1. Sn2Pt, (111) thin film, about 11 Å thick: DFT (PBE) density of states within about 0.2 eV of the Fermi level 0.408 states/eV per atom
2. NiCoGeSi (#25), (110) face, 6.7 Å film: DFT-LDA (remark: doubtful: it includes the strain energy of another functional's geometry) surface energy 1.41 J/m²
3. WNbSi4 (#12): DFT (PBE) formation energy -0.41 eV per atom
4. FeTe2, (010) thin film, about 9 Å thick: DFT (PBE) density of states within about 0.2 eV of the Fermi level 0.939 states/eV per atom, spin polarisation near the Fermi level -41.77 %, largest spin moment on one atom 1.476 μB
5. Mg2SnSiN4 (I-4): DFT-LDA electron effective mass 0.26 electron masses
6. Hf2SSe3 (#12), 2D sheet, 1 layer: r2SCAN meta-GGA calculated smallest direct gap 0.958 eV; vs measured: bulk Hf2SSe3 (alloy, P-3m1): band gap = 1.35 eV (300 K, optical absorption edge)
7. CaCdAsCl (#187): PET-OMat-S+D3(BJ) (machine-learned potential) volume 28.2 Å³ per atom
8. MgZnO2 (R-3m), (11-20) surface, 7.6 Å film: PBE0@PBE ionization energy 6.51 eV
9. cotunnite-type CaH2 (#62), (010) face, 7.1 Å film: DFT (PBEsol) ionization energy 4.35 eV
10. Ag2SrGe2 (#139), barium on the strontium site, 1 in 5: DFT (PBEsol) density of states within about 0.4 eV of the Fermi level 0.326 states/eV per atom
11. BiNa3O4 (#13), neutral bismuth monovacancy, 32-atom cell: DFT (PBEsol) (remark: doubtful) calculated widest gap near the Fermi level 0.660 eV; vs measured: undoped BiNa3O4 (monoclinic, P2/c): band gap = 2.61 eV (powder)
12. Ta2HfC3 (#71), neutral tantalum monovacancy, 30-atom cell: DFT-LDA mean outward shift of the defect site's first shell of neighbours 0.085 Å, largest shift of a host atom 0.116 Å
13. VWHfC3 (#156), (11-20) face, 6.3 Å film: DFT (PBEsol) (remark: doubtful: it includes the strain energy of another functional's geometry) surface energy 3.22 J/m²
14. InGaPAs (C222), neutral In-on-Ga antisite, under -2.4% of biaxial strain in the (110) plane (on the ordered crystal's own axes), 32-atom cell, from the pure elements: r2SCAN meta-GGA (remark: doubtful: it includes the strain energy of another functional's geometry) formation energy 0.15 eV
15. Cu3AgCo (#44), (010) face, 5.5 Å film: PET-OMat-S (machine-learned potential) surface energy 1.51 J/m²
16. OsSe2 (Pa-3): DFT (PBE) (remark: doubtful) density of states within about 0.4 eV of the Fermi level 0.098 states/eV per atom
17. NbYN2S (#187), (11-20) face, 3.6 Å film: HSE06@PBE calculated smallest direct gap 2.545 eV
18. PtNiAl3 (P3m1): DFT (PBE) bulk modulus 140 GPa
19. SrEuO2 (#123), (110) face, 10.3 Å film: DFT (PBE) density of states within about 0.2 eV of the Fermi level 0.622 states/eV per atom, spin polarisation near the Fermi level 81.91 %, largest spin moment on one atom 6.576 μB
20. Al5Mo (#182), neutral aluminum monovacancy (site 2 of 3), 48-atom cell: DFT (PBEsol) (remark: doubtful) density of states within about 0.4 eV of the Fermi level 0.289 states/eV per atom
21. KCs2TeH (#123): LDA (VWN) (remark: doubtful: it includes the strain energy of another functional's geometry) energy of mixing from K3TeH and Cs3TeH in the Pm-3m structure 34.83 meV/atom
22. NbMoCo4 (F-43m): DFT (PBEsol) formation energy -0.09 eV per atom
23. AgBi2S3Br (P21/m), (010) surface, 10.0 Å film: PBE+D3(BJ) ionization energy 5.33 eV
24. 1T-SnSe2: PBEsol+D3(BJ) calculated gap between filled and empty levels 0.186 eV
25. Zn2Hg2CdTe5 (#44): MACE-MPA-0 (machine-learned potential) formation energy -0.36 eV per atom
26. MoW2S6 (#8), 2D sheet, 2 layers: r²SCAN+D3(BJ) mean distance to the nearest neighbour 2.402 Å, height between the outermost atoms 9.327 Å, mean spacing of the layers 6.208 Å
27. InBi2SbS2Te4, magnesium on the bismuth site (site 2 of 2) in a sheet, 1 in 4: DFT (PBEsol) (remark: doubtful) work function 5.51 eV
28. Rb2KNaS6 (Cm): MACE-MPA-0+D3(BJ) (machine-learned potential) shear modulus (Hill average) 8.51 GPa, Young's modulus (Hill average) 22.43 GPa, highest zone-centre vibration of the computed cell 459.6 cm⁻¹, Poisson's ratio (Hill average) 0.319, longitudinal speed of sound in a polycrystal 3.510 km/s, transverse speed of sound in a polycrystal 1.811 km/s
29. Mo (Im-3m), (111) surface, 6.3 Å film: DFT-LDA density of states within about 0.2 eV of the Fermi level 1.062 states/eV per atom
30. NiSi2 (Fm-3m), Ge substituting for Si, 1 in 16: DFT (PBEsol) substitution energy 0.49 eV
31. CuTh2 (#140): PET-OMat-S (machine-learned potential) volume 25.7 Å³ per atom; vs measured: volume = 26.00 Å³/atom (diffraction)
32. RbCsH2 (#123): SevenNet-0 (machine-learned potential) energy of mixing from RbH and CsH in the Fm-3m structure 4.136 meV/atom